DFT results

CoMn₂PdSb₂ (R3m) was studied in PET-OMat-S (machine-learned potential), where its V/N equals 18.2 Å³ per atom.
GaInPSb (Pmm2) (-1.6% biaxial strain in the (001) plane) was studied in PBE, where its V/N equals 27.6 Å³ per atom.
eta-Hf3N2 (R-3m) (+2% biaxial strain in the (0001) plane) was studied in rev-vdW-DF2, where its V/N equals 14.2 Å³ per atom.
SiGe7 (Pmm2) was studied in AM05, where its V/N equals 22.8 Å³ per atom.
Within PBE, HfTi3O8 (C2/m) (+0.8% uniaxial strain along [001]) is found to have a V/N of 11.2 Å³ per atom.
Within PBE, Ni4Si3Ge (Pm) (-2.4% biaxial strain in the (010) plane) is found to have a V/N of 12.5 Å³ per atom.
Within PET-OMat-S (machine-learned potential), Ti2TaCo3 (Cm) (-1.6% uniaxial strain along [001]) is found to have a V/N of 13.6 Å³ per atom.
AlC₂InMn₄ (P6̄m2) was studied in PBE, where its V/N equals 12.0 Å³ per atom.
Measurements on ZnGeN2 (Pna21) find a volume of 11.40 Å³/atom (diffraction). ZnGeN2 (Ima2) was studied in PET-OMat-S (machine-learned potential), where its V/N equals 13.8 Å³ per atom.
C₆Si₅Sn (P3m1) (+2.25% biaxial strain in the (0001) plane) was studied in PBE, where its V/N equals 11.9 Å³ per atom.
AlAs₆B₅ (Amm2) was studied in PBE+D3, where its V/N equals 19.6 Å³ per atom.
CuO₆Pb₂Te (I4/m) was studied in PBEsol, where its V/N equals 12.9 Å³ per atom.
Ti2HfCN2 (Imm2) was studied in PET-MAD-S 1.6 (machine-learned potential), where its V/N equals 10.6 Å³ per atom.
In the lab, CoLiO2 (R-3m) shows a volume of 8.04 Å³/atom (298 K, diffraction). O3-CoLiO₂ was studied in PBEsol, where its V/N equals 7.9 Å³ per atom.
Within PBE+D3(BJ), GaInS₂ (R3m) is found to have a V/N of 23.6 Å³ per atom.
Within SevenNet-l3i5 (machine-learned potential), CoHfNi₂Si₄ (Pm) is found to have a V/N of 13.8 Å³ per atom.
HfTiSe4 (Pmmn) (at 5 GPa) was studied in CHGNet 0.3.0 (machine-learned potential), where its V/N equals 21.6 Å³ per atom.
Experiment gives unstrained CSi (P63mc) a volume of 10.34 Å³/atom (diffraction). Within PBE, 2H-CSi (P6₃mc) (+2% biaxial strain in the (0001) plane) is found to have a V/N of 10.9 Å³ per atom.
Within PBE, CdO₂Zn (R3m) (+1% biaxial strain in the (0001) plane) is found to have a V/N of 14.7 Å³ per atom.
Within PBE+D3(BJ), Mo₃S₄Se₄W (P3m1) is found to have a V/N of 18.5 Å³ per atom.
In experiments on unstrained InP (F-43m), the volume is 25.03 Å³/atom (diffraction). Within SCAN, zinc-blende InP (F-43m) (+2% biaxial strain in the (001) plane) is found to have a V/N of 25.9 Å³ per atom.
Cu6Ti2CrF18 (P-3m1) was studied in PBE+U, where its V/N equals 13.2 Å³ per atom.
Al₂NP (P3m1) (+2% biaxial strain in the (0001) plane) was studied in LDA, where its V/N equals 15.1 Å³ per atom.
Experimentally, MgTe (P63mc) has a volume of 32.42 Å³/atom (diffraction). B1 MgTe was studied in PBEsol, where its V/N equals 25.7 Å³ per atom.